First-principles data

HSE06 run on ordered TiIn₀.₅Al₀.₅ in P4/mmm finished: lowest ω_opt(Γ) (< 0 if imaginary) = 118.9 cm⁻¹
r2SCAN run on BaSr₂RuSb₂O₆ in P3m1 finished: average DOS within approximately ±0.4 eV of the Fermi level = 0.301 states/eV per atom
PBEsol run on ordered Zn₀.₇₅Hg₀.₂₅Se in Pmm2 finished: volume = 23.9 Å³ per atom
HSE06 run on Ti₂Cr₆C₄AsP₃ in Cm (remark: doubtful: it includes the strain energy of another functional's geometry) finished: formation enthalpy = -0.29 eV atom⁻¹
LDA run on La₂Ir₃CdSi₄ in P4̄m2, at 1.5 GPa finished: average DOS within approximately ±0.2 eV of the Fermi level = 0.618 states/eV per atom
MACE-MPA-0 (machine-learned potential) run on In4AlP4As in I-4m2 finished: bulk elastic modulus = 70 GPa
r2SCAN run on pyrite-type GeN₂ in Pa3̄, -3% uniaxial strain along [111] finished: volume = 8.4 Å³ per atom
HSE06 run on Ca₂HfTiO₆ in I4/m (remark: doubtful) finished: CBM effective mass = 0.91 m0
rev-vdW-DF2 run on BiTe₂I₄ in P1̄ finished: formation enthalpy = -0.49 eV atom⁻¹
MS1 run on PbNbF₆ in Fm3̄m finished: volume = 22.0 Å³ per atom
GFN1-xTB (tight binding) run on anatase TiO₂, -2% biaxial strain in the (001) plane finished: volume = 10.1 Å³ per atom [measured: unstrained TiO2 (I41/amd): volume = 11.36 Å³/atom (diffraction)]
r2SCAN run on HfZr₂CrC₄ in C2/m, on the lattice of HfTi2CrC4 finished: magnetic moment = 0.21 Bohr magnetons per atom